Benchmark for C6H9N3O2 (P21)

Volume: calculated: SevenNet-0+D3(BJ) (machine-learned potential) 8.479 Å³/atom; r2SCAN+rVV10 8.45 Å³/atom; r2SCAN+D3(BJ) 8.417 Å³/atom; rVV10 8.658 Å³/atom | measured: 8.85 Å³/atom (105 K, diffraction); 9.02 Å³/atom (295 K, diffraction); 8.97 Å³/atom (diffraction); 8.80 Å³/atom (5 K, diffraction)
Bulk modulus: calculated: rVV10 19.39 GPa | measured: 11.6 GPa (single crystal, 298 K, high-pressure single-crystal X-ray diffraction)